## CsCaH3 (space group R-3m), Na substituting for Ca, under -1% of biaxial strain in the (111) plane (on the ordered crystal's own axes), 1 in 7
DFT (LDA) results
substitutional energy: 3.61 eV

## Ni6InAs (space group P4/mmm), neutral In-on-As antisite, 32-atom cell
DFT-PBE results
density of electronic states g(E) within roughly 0.4 eV on either side of the Fermi level: 0.794 states/eV per atom
largest on-site spin moment: 0.091 μ_B

## Zn2Hg2S3Se (space group Pmm2)
DFT-PBE results
K_0: 56 GPa

## ZrS2, As substituting for S in a sheet, under +1% of biaxial strain in its plane, 12.5% As
DFT-HSE06 results
remark: doubtful: a missing or small moment may come from starting with too little spin, or none
net spin magnetization integrated over the cell: 0.000 μ_B
largest on-site spin moment: 0.000 μ_B

## orthorhombic Ga3P2As (space group Imm2, orthorhombic), (010) facet, film 17.8 angstroms in thickness
RPBE results
IP: 5.06 eV

## zinc blende AlN
PW91 results
cell volume per atom: 10.7 Å^3/atom
experiment: AlN (P63mc): volume 10.43 Å³/atom (diffraction)

## tetragonal intermetallic CaLa (space group P4/mmm, tetragonal)
DFT-PBE results
theoretical density: 3.777 g/cm3
⟨d_NN⟩: 3.708 angstrom
mean interatomic distance between calcium and its 12 nearest neighbouring atoms: 3.823 angstrom
mean interatomic distance between lanthanum and its 12 nearest neighbouring atoms: 3.823 angstrom

## trigonal tantalum niobium vanadium nitride (Ta2NbVN4) (space group P3m1, trigonal)
DFT-PBEsol results
a: 2.912 angstrom
length of lattice vector c: 21.70 angstrom

## monoclinic ordered RuGe0.5Si0.5 (space group P2_1, monoclinic), (100) facet, film 4.8 angstroms in thickness
DFT-PBE results
work function: 4.53 eV

## cubic Y4PS3 (space group Pm-3m, cubic)
DFT-PBE results
theoretical density: 4.661 g/cm3
⟨d_NN⟩: 2.781 angstrom
a: 5.561 angstrom
mean interatomic distance between sulfur and its 6 nearest neighbouring atoms: 2.781 angstrom
mean interatomic distance between phosphorus and its 6 nearest neighbouring atoms: 2.781 angstrom

## beta-Si3N4, (0001) facet, film 7.3 angstroms in thickness
RPBE results
IP: 5.46 eV

## tetragonal intermetallic BaAl4 (space group I4/mmm, tetragonal), neutral Al vacancy defect (Vac_Al) (4-fold site), biaxial ε_∥ = +1.5% on (001), 25 atoms/cell
DFT (LDA) results
maximum atomic displacement in the host lattice: 0.142 angstrom

## ZnTe (space group F-43m), (110) surface, 4.4 Å film
HSE06@PBE results
IP: 5.90 eV
experiment: ionisation energy 5.76 eV ((110) face)

## rhombohedral ordered GaTe0.5S0.5 (space group R3m, rhombohedral)
rev-vdW-DF2 results
calculated E_g (direct): 0.592 eV

## TiNiSi (space group F-43m), (110) surface, 5.9 Å film
DFT-PBEsol results
work function: 4.24 eV

## half-Heusler TiNiSn (space group F-43m, cubic), neutral Ti vacancy defect (Vac_Ti), 24-atom cell, chemical potentials of the pure elements
PET-OMat-S (machine-learned potential) results
energy of formation: 3.30 eV

## intermetallic Sc2Al, (10-10) film, approx. thickness 13 Å, Li instead of the outermost Sc
DFT-PBEsol results
⟨d_NN⟩: 2.837 angstrom
vertical distance between the top and bottom atoms: 11.62 angstrom
nearest-neighbour separation between a substitutional atom and the host film: 2.900 angstrom

## rhombohedral In3GaSb3P (space group R3m, rhombohedral)
PET-MAD-S 1.6 (machine-learned potential) results
E_f: -0.23 eV per atom

## alpha-quartz GeO2
DFT-PBE results
E_f: -1.48 eV per atom
experiment: formation enthalpy -551 kJ/mol (hexagonal, 298 K)

## hexagonal TaMoS2Se2 (space group P-6m2, hexagonal), Mo-site W (W_Mo), on 1 of 4 sublattice sites
PBE+D3(BJ) results
a: 3.285 angstrom
length of lattice vector c: 12.37 angstrom
average of the 6 shortest interatomic distances from the doping site: 2.429 angstrom
per-atom volume change ΔV/V_0: 0.109 %

## AlBN2, sheet
optB88-vdW results
IP: 5.77 eV

## tetragonal ordered AlAs0.4Sb0.6 (space group I-4m2, tetragonal), (100) facet, film 6.3 angstroms in thickness
DFT-PBEsol results
calculated electronic band gap: 0.00 eV

## monoclinic ordered Ga0.4Al0.6Sb (space group Cm, monoclinic), (11-20) facet, film 8.7 angstroms in thickness
DFT-PBEsol results
calculated E_g (direct): 1.091 eV

## C14 Mg2Y (space group P63/mmc), (10-10) surface, 10.4 Å film
DFT-PBEsol results
⟨d_NN⟩: 3.092 angstrom
film thickness (nucleus to nucleus): 8.968 angstrom
min. internuclear distance: 2.890 angstrom